{"compound": "anatase (TiO2)", "system": "+3% biaxial strain in the (001) plane", "method": "PBEsol", "volume per atom [Å³/atom]": 11.5, "observed": "unstrained TiO2 (I41/amd): volume 11.36 Å³/atom (diffraction)"}
{"compound": "orthorhombic tridymite (SiO2)", "space_group": "C2221", "system": "-0.75% uniaxial strain along [100]", "method": "PET-MAD-S 1.6 (machine-learned potential)", "volume per atom [Å³/atom]": 14.7, "observed": "unstrained SiO2 (C2221): volume 15.08 Å³/atom (diffraction)"}
{"compound": "Si3C2Ge", "space_group": "Imm2", "system": "-1.6% uniaxial strain along [100]", "method": "PBEsol", "volume per atom [Å³/atom]": 13.0}
{"compound": "InAlP2 (indium aluminum phosphide)", "space_group": "P3m1", "system": "-2% biaxial strain in the (11-20) plane", "method": "PET-MAD-S 1.6 (machine-learned potential)", "volume per atom [Å³/atom]": 22.5}
{"compound": "HfZrO4", "space_group": "Cmmm", "method": "LDA", "volume per atom [Å³/atom]": 12.2}
{"compound": "intermetallic Ni3Fe5", "space_group": "Cmm2", "system": "at 12 GPa", "method": "PBEsol", "volume per atom [Å³/atom]": 10.3}
{"compound": "Nb4SSe7", "space_group": "P3m1", "system": "-2% biaxial strain in the (0001) plane", "method": "PBE+D3(BJ)", "volume per atom [Å³/atom]": 19.7}
{"compound": "Ge2BiSb3S8", "space_group": "C222", "method": "MACE-MPA-0 (machine-learned potential)", "volume per atom [Å³/atom]": 24.0}
{"compound": "anatase-type ZrO2", "method": "SevenNet-0 (machine-learned potential)", "volume per atom [Å³/atom]": 14.9, "observed": "ZrO2 (P21/c): volume 11.74 Å³/atom (diffraction)"}
{"compound": "Mg3Hf2O7 (magnesium hafnium oxide)", "space_group": "Cmc21", "system": "+1.5% biaxial strain in the (001) plane", "method": "MACE-MPA-0 (machine-learned potential)", "volume per atom [Å³/atom]": 11.9}
{"compound": "Hf3ZrS3Se5", "space_group": "P3m1", "system": "+3.6% biaxial strain in the (0001) plane", "method": "PBE+D3(BJ)", "volume per atom [Å³/atom]": 24.5}
{"compound": "A15-type V3Ge", "system": "+1% uniaxial strain along [111]", "method": "r2SCAN", "volume per atom [Å³/atom]": 13.3, "observed": "unstrained V3Ge (Pm-3n): volume 13.61 Å³/atom (diffraction)"}
{"compound": "zinc blende SnC", "space_group": "F-43m", "method": "PBEsol", "volume per atom [Å³/atom]": 15.9}
{"compound": "CdZn3S4 (cadmium zinc sulfide)", "space_group": "P3m1", "method": "PBEsol", "volume per atom [Å³/atom]": 20.5}
{"compound": "Ba2FeNbO6 (barium iron niobium oxide)", "space_group": "P4/mmm", "system": "+2% biaxial strain in the (001) plane", "method": "PBEsol", "volume per atom [Å³/atom]": 13.4}
{"compound": "SnS2 (tin sulfide)", "space_group": "Fd-3m", "method": "SCAN", "volume per atom [Å³/atom]": 23.6}
{"compound": "intermetallic Ru5Pt", "space_group": "P-6m2", "system": "+1.5% biaxial strain in the (0001) plane", "method": "PET-OMAD-S (machine-learned potential)", "volume per atom [Å³/atom]": 13.9}
{"compound": "ZrNbO4", "space_group": "Pmmn", "method": "LDA", "volume per atom [Å³/atom]": 10.4}
{"compound": "CuSeO4", "space_group": "Cmcm", "method": "PBEsol", "volume per atom [Å³/atom]": 11.9}
{"compound": "MoReS2Se2", "space_group": "P3m1", "system": "at 4.5 GPa", "method": "optB88-vdW", "volume per atom [Å³/atom]": 18.0}
{"compound": "ε-Fe", "method": "PBE", "volume per atom [Å³/atom]": 10.2, "observed": "Fe (Im-3m): volume 11.64 Å³/atom (10 K, diffraction)"}
{"compound": "WMoSSe3", "space_group": "P3m1", "system": "+1.5% biaxial strain in the (0001) plane", "method": "GFN1-xTB (tight binding)", "volume per atom [Å³/atom]": 19.3}
{"compound": "β-quartz GeO2", "space_group": "P6222", "method": "PBE", "volume per atom [Å³/atom]": 17.1, "observed": "GeO2 (P42/mnm): volume 9.26 Å³/atom (diffraction)"}
{"compound": "InScB4N6", "space_group": "P3m1", "method": "PBEsol", "volume per atom [Å³/atom]": 8.5}
{"compound": "ZnCdGa4O8 (zinc cadmium gallium oxide)", "space_group": "F-43m", "method": "PBEsol", "volume per atom [Å³/atom]": 11.0}
{"compound": "rock salt PbTe", "space_group": "Fm-3m", "system": "+1.5% uniaxial strain along [111]", "method": "CHGNet 0.3.0 (machine-learned potential)", "volume per atom [Å³/atom]": 35.6, "observed": "unstrained PbTe (Fm-3m): volume 33.61 Å³/atom (298 K, diffraction)"}
{"compound": "CaZn2P2 (calcium zinc phosphide)", "space_group": "P-3m1", "system": "+2% biaxial strain in the (0001) plane", "method": "SCAN", "volume per atom [Å³/atom]": 19.4, "observed": "unstrained CaZn2P2 (P-3m1): volume 19.31 Å³/atom (diffraction)"}
{"compound": "BaCaTi2O6 (barium calcium titanium oxide)", "space_group": "P4/mmm", "system": "+3% biaxial strain in the (110) plane", "method": "rigid-ion Morse (force field)", "volume per atom [Å³/atom]": 12.6}
{"compound": "Ti3NiSi4 (titanium nickel silicide)", "space_group": "Pmc21", "system": "+1% biaxial strain in the (001) plane", "method": "PBE", "volume per atom [Å³/atom]": 14.5}
{"compound": "Al2O3 (aluminum oxide)", "space_group": "R3m", "system": "-1.2% uniaxial strain along [0001]", "method": "rigid-ion Morse (force field)", "volume per atom [Å³/atom]": 8.7, "observed": "unstrained Al2O3 (R-3c): volume 8.49 Å³/atom (298 K, diffraction)"}
{"compound": "SnGe2SiO8", "space_group": "C2/m", "system": "+3% biaxial strain in the (001) plane", "method": "MACE-MPA-0 (machine-learned potential)", "volume per atom [Å³/atom]": 10.2}
{"compound": "MgHg3Se4 (magnesium mercury selenide)", "space_group": "Pm", "method": "PBEsol", "volume per atom [Å³/atom]": 28.3}